According to r2SCAN meta-GGA, U₃ReO₁₂ (uranium rhenium oxide) in Im3̄m has a volume of 17 A^3/atom.
According to SevenNet-l3i5 (machine-learned potential), Sr₂TaNbO₇ (strontium tantalum niobium oxide) in Amm2 has a volume of 15 A^3/atom.
According to r2SCAN meta-GGA, BaPdIn in C2/m has a volume of 29 A^3/atom.
At the DFT (PBEsol) level, the Au-Ag compound AuAg in P3̄m1 shows a volume of 17 A^3/atom.
At the r2SCAN meta-GGA level, the Mg-Pd-Ag compound MgPdAg₆ in Fmmm shows a volume of 17 A^3/atom.
At the r2SCAN meta-GGA level, the Ca-Al compound Ca₂Al₃ in Fdd2 shows a volume of 24 A^3/atom.
At the PET-OMAD-S (machine-learned potential) level, W₂S₅O in C2/m (remark: doubtful: it relaxed to a cell whose proportions differ from the given one's by over 8%) shows a volume of 25 A^3/atom.
At the PET-OMat-S (machine-learned potential) level, LaFeO3 in R-3c shows a volume of 13 A^3/atom. As measured, LaFeO3 (Pnma) has a volume of 12.14 Å³/atom (275 K, diffraction).
According to r2SCAN meta-GGA, the La-Ag-Cu compound La₂Ag₃Cu in Pmm2 has a volume of 24 A^3/atom.
At the HSE06 hybrid DFT level, GdPd2Ga3 in P6/mmm shows a volume of 18 A^3/atom.
At the SevenNet-l3i5 (machine-learned potential) level, CuCrS2 in R3m shows a volume of 16 A^3/atom. Measurements on it find a volume of 16.35 Å³/atom (300 K, diffraction).
At the r2SCAN meta-GGA level, BaLaNiRuO₆ in I4̄ shows a volume of 12 A^3/atom.
According to DFT (PBEsol), ordered Ba₀.₅Sr₀.₅Au₂ in Immm has a volume of 26 A^3/atom.
According to r2SCAN meta-GGA, the Ti-In compound Ti₈In in I4/mmm has a volume of 18 A^3/atom.
At the r2SCAN meta-GGA level, Mg₃HfTiMnN₆ in C2 shows a volume of 10 A^3/atom.
According to HISS, the Cu-Ni-Al compound CuNiAl₃ in Cmcm (remark: doubtful: it relaxed to a cell whose proportions differ from the given one's by over 8%) has a volume of 13 A^3/atom.